Q: What does GGA-PBEsol give for trigonal ZnCdSSe (P3m1) (-0.8% biaxial strain in the (0001) plane)?
A: The calculated E_gap is 1.09 eV.
As measured, Cd0.5Zn0.5S0.5Se0.5 (wurtzite, P63mc) has a band gap of 2.45 eV (film, 300 K, optical transmission).

Q: What does rev-vdW-DF2 give for rhombohedral Zr3SeS5 (R3) (remark: doubtful: it includes the strain energy of another functional's geometry)?
A: The E_f is -1.65 eV atom⁻¹.

Task: estimate the HSE result for trigonal WMnBaO6 (P312) (+1% uniaxial strain along [11-20]).
Answer: min. optical phonon freq. at Γ (imag. as negative) 72.53 1/cm

Q: What does HSE give for BeZnGe2As4 (I-4) (+1% uniaxial strain along [110])?
A: The unit-cell parameter a is 5.566 angstrom, the lattice parameter c is 11.02 angstrom, the ρ is 5.053 g/cm^3, the mean distance to the closest neighbouring atom is 2.341 angstrom, the d_min(As–first shell) is 2.276 angstrom and the maximum first-shell As–neighbour separation r_max is 2.459 angstrom.

Task: estimate the GGA-PBEsol result for tetragonal MgBaO2 (P4/mmm).
Answer: Γ-point frequency of the computational cell's topmost phonon branch 426.6 1/cm

Task: estimate the r²SCAN result for trigonal ordered Si0.5Ge0.5 (P-3m1).
Answer: V/N 21.3 A^3/atom

Task: estimate the HSE result for monoclinic SnCdK2S4 (C2) (+0.8% uniaxial strain along [010]).
Answer: calculated minimum direct energy gap 2.971 eV

Task: estimate the HSE result for Fe2CoPt6Ni3 (C2/m).
Answer: calculated E_gap 0.00 eV

Q: What does PET-OMat-S (machine-learned potential) give for rhombohedral AlBN2 (R3m)?
A: The average lattice thermal conductivity at 300 K is 23.55 W/m-K, the κ_L (⊥ c, 300 K) is 18.14 W/m-K, the κ_L,c(300 K) is 34.37 W/m-K and the κ_l,avg (300 K, no isotope scattering) is 23.77 W/m-K.

Q: What does optB88-vdW give for Cu3Au-type Ni3Mn (-1% uniaxial strain along [110])?
A: The V/N is 11.2 A^3/atom.
When unstrained Ni3Mn (Pm-3m) is measured, the volume is 11.60 Å³/atom (diffraction).

Q: What does GGA-PBEsol give for monoclinic Pt3PdS4 (C2/m)?
A: The ρ is 10.24 g/cm^3, the mean distance to the closest neighbouring atom is 2.367 angstrom, the unit-cell parameter a is 11.90 angstrom, the cell parameter along the b axis is 3.409 angstrom, the lattice parameter c is 6.639 angstrom and the interaxial angle β in the conventional cell is 99.24 degrees.

Q: What does MN12-L give for rhombohedral AlBiO3 (R3c) (+6.75% shear strain between [1-100] and [11-20])?
A: The calculated minimum direct energy gap is 3.260 eV.